DFT results

## MgHgZnS3 [P3m1], -2.4% biaxial strain in the (0001) plane
PBEsol results
calculated smallest valence-to-conduction band gap at the same k-point: 0.838 eV

## ordered GaTe0.5Se0.5, sheet, uniaxial strain of +1% in the sheet plane, transverse to the shortest primitive vector
HSE06@PBE results
remark: doubtful
EA: 4.00 eV

## monoclinic AlNbO4 [C2/m], +1.8% shear strain between [001] and [010]
PBEsol results
remark: doubtful
harmonic mean of the directional hole effective masses: 2.881 m_e

## ordered PbS0.5Te0.5 [No. 166]
TPSS results
calculated smallest valence-to-conduction band gap at the same k-point: 0.538 eV

## ordered Cd0.25Zn0.75Se0.25Te0.75 [No. 156], under an applied pressure of 3 GPa
PBEsol results
relative change in volume ΔV/V0: -5.266 %

## LiMgBi [P4/nmm]
PET-OMat-S (machine-learned potential) results
enthalpy of formation: -0.35 eV per atom

## ordered Hf0.5Zr0.5O2 [No. 14], -3% (001) biaxial strain
PBEsol results
energy relative to the unstrained structure: 25.71 meV atom⁻¹
mean in-plane normal stress in the tension-positive convention: -11.04 GPa

## Ge3C5 [No. 215]
PBEsol results
enthalpy of formation: 0.68 eV per atom

## B2 TmCd
LDA results
net magnetization: 0.61 μ_B/atom

## cubic perovskite yttrium orthoaluminate
PBEsol results
harmonic mean of the directional hole effective masses: 0.763 m_e

## GeSi2O6 [No. 5], -3% (001) biaxial strain
PBEsol results
conduction-band effective mass: 0.51 m_e

## C [Ia-3], +2.4% biaxial strain in the (110) plane, other dimensions held
r²SCAN results
conduction-band effective mass: 0.40 m_e
measured: unstrained C (diamond, Fd-3m): electron mass 0.386 m_e (single crystal, conductivity, time-resolved cyclotron resonance)

## AlNbSe2Te2 [No. 187]
rev-vdW-DF2 results
cell volume per atom: 23.9 Å3/atom

## Sb2Se2Te, sheet, isotropic in-plane strain of +1.5%
LAK results
energy relative to the unstrained structure: 3.585 meV atom⁻¹
mean in-plane stress (σxx + σyy)/2 (negative in compression): 1.234 N/m

## Ge3Si3N8 [Cc], +1.5% biaxial strain in the (001) plane, other dimensions held
r²SCAN results
conduction-band effective mass: 0.35 m_e

## Cd5Zn3SSe7 [R3m], -3.6% biaxial strain in the (0001) plane
Stillinger-Weber (force field) results
energy relative to the unstrained structure: 27.16 meV atom⁻¹
mean in-plane normal stress in the tension-positive convention: -4.770 GPa

## Ti3Ta2Al11 [No. 99], +3.6% uniaxial strain parallel to [100]
PBEsol results
cell volume per atom: 15.9 Å3/atom

## quartz (silica) [No. 154]
WC results
remark: doubtful: it includes the strain energy of another functional's geometry
ΔE relative to C2/c: -0.73 meV atom⁻¹

## InTe (indium monotelluride) [No. 216]
PET-MAD-S 1.6 (machine-learned potential) results
cell volume per atom: 41.4 Å3/atom
measured: InTe (Fm-3m): volume 29.22 Å³/atom (diffraction)

## WRuN [No. 129], uniaxial strain ∥ [100]: +2.4%, transverse dimensions constant
r²SCAN results
N(E) within ~0.2 eV of EF: 0.698 states/eV per atom
energy relative to the unstrained structure: 12.69 meV atom⁻¹
uniaxial stress (tension positive): 14.15 GPa

## Sr2HfTiO6 [Pmm2], -1.5% biaxial strain in the (100) plane
PET-OMat-S (machine-learned potential) results
energy relative to the unstrained structure: 5.760 meV atom⁻¹
mean in-plane normal stress in the tension-positive convention: -4.827 GPa

## PtNi3GeSi3 [No. 6], +3% uniaxial strain parallel to [100]
PBEsol results
d_max from Ge to its first coordination shell: 2.572 angstrom
avg. transverse strain εT: -1.012 %

## ScLaSi2O7 [No. 5]
PBEsol results
enthalpy of formation: -3.26 eV per atom

## ordered Mg0.6Zn0.4O [No. 12], +1.6% (001) biaxial strain
PBE results
remark: doubtful
harmonic mean of the directional hole effective masses: 1.006 m_e